ZnSnN2 (zinc tin nitride) (R3m, #160), (0001) plane strained biaxially by -1% by DFT (LDA) → calculated bandgap energy 0.00 eV
CuAu-I GaAlAs2 by DFT (r2SCAN) → calculated bandgap energy 1.49 eV
BaSnZr2O6 (P4/mmm, #123) by DFT (PBE) → calculated bandgap energy 3.16 eV
InBNP (P3m1, #156) by SCAN (remark: doubtful: the gap is so narrow that the bands may be crossed or inverted) → calculated bandgap energy 0.13 eV
Ge2SiN4 (P2_1/m, #11), uniaxial strain ∥ [100]: -1% by HSE06@PBE → calculated bandgap energy 4.26 eV
HfSSe, two-dimensional crystal by DFT (LDA) → calculated bandgap energy 0.61 eV
YSc6InN8 (Pmm2) by DFT (PBEsol) → calculated bandgap energy 0.23 eV
Al4Te2SeS (P3m1, #156) by B3PW91 → calculated bandgap energy 1.97 eV
cubic lanthanum aluminate (Pm-3m, #221), uniaxial strain ∥ [001]: -1% by HSE06@PBE → calculated bandgap energy 5.06 eV; vs measured: unstrained LaAlO3 (amorphous): band gap = 5.6 eV
Ge3Si11 (Imm2, #44), under an applied pressure of 3 GPa by r2SCAN+rVV10 → calculated bandgap energy 0.58 eV
RbNbF3 (Pm-3m), at 12 GPa by DFT (PBEsol) → calculated bandgap energy 0.00 eV
CdI2-type tin diselenide by HSE06@PBE → calculated bandgap energy 0.93 eV; vs measured: band gap = 1.0 eV (CdI2 type (C6), indirect)
In6MoO12 (R-3) by HSEsol → calculated bandgap energy 3.64 eV
Li2PbMgP2O8 (P-3, #147), fixed Li2BaMgP2O8 cell by revPBE+D3(BJ) → calculated bandgap energy 4.74 eV
Al2AsSb (R3m, #160) by SCAN → calculated bandgap energy 0.81 eV
Mg2Cd3Zn3O8 (P3m1, #156), +2.4% uniaxial deformation along [0001], cell otherwise fixed by DFT (PBEsol) → calculated bandgap energy 0.26 eV
HgSnN2 (R3m, #160), uniaxial strain ∥ [11-20]: +2.4% by DFT (PBEsol) → calculated bandgap energy 0.00 eV
Hg2TeS (Cm, #8) by B3LYP → calculated bandgap energy 0.58 eV
In5AlP2As4 (Cm, #8) by TPSS → calculated bandgap energy 0.22 eV
KSrZrNbO6 (P4_2/mmc, #131) by DFT (LDA) → calculated bandgap energy 2.18 eV
LiWO3 (R-3c, #167) by DFT (PBEsol) → calculated bandgap energy 0.00 eV
In3AlP4 (Pm, #6), fixed In3AlAs4 cell by HSE06@PBE → calculated bandgap energy 1.20 eV; vs measured: In3AlP4 (alloy, P63mc): band gap = 2.05 eV (nanostructure, 300 K, cathodoluminescence)
cubic perovskite barium zirconate by LAK → calculated bandgap energy 3.80 eV; vs measured: band gap = 5.0 eV (perovskite, powder, optical spectroscopy)
FeAsS (iron arsenic sulfide) (P2_1/c, #14), (100) plane strained biaxially by -4.5% by DFT (PBE) (remark: doubtful) → calculated bandgap energy 0.67 eV; vs measured: unstrained FeAsS (P21/c): band gap = 0.78 eV
Cu3SbTe4 (Pm-3m, #221) by rSCAN → calculated bandgap energy 0.00 eV
CaSnZr2O6 (P4/mmm) by GW (G0W0 from PBE) → calculated bandgap energy 3.53 eV
10H-zinc sulfide (P6_3mc, #186), (0001) plane strained biaxially by +1% by GLLB-SC → calculated bandgap energy 3.62 eV; vs measured: unstrained ZnS (β, F-43m): band gap = 3.6 eV (0 K)
Hf2SnO6 (Immm, #71) by DFT (PBEsol) → calculated bandgap energy 1.96 eV
rhombohedral BaTiO3 (R3m), +1.5% biaxial strain in the (0001) plane by hybrid DFT (HSE06) → calculated bandgap energy 4.14 eV; vs measured: BaTiO3 (P4mm): band gap = 3.3 eV (n-type)
Sn7Ge3Pb2 (P3m1, #156) by HSEsol → calculated bandgap energy 0.00 eV
TiTa2V5C4 (P3m1, #156) by DFT (r2SCAN) → calculated bandgap energy 0.00 eV
KNaFe4As4 (Cmmm, #65), AFM, alternating (001) planes by DFT (LDA) → calculated bandgap energy 0.00 eV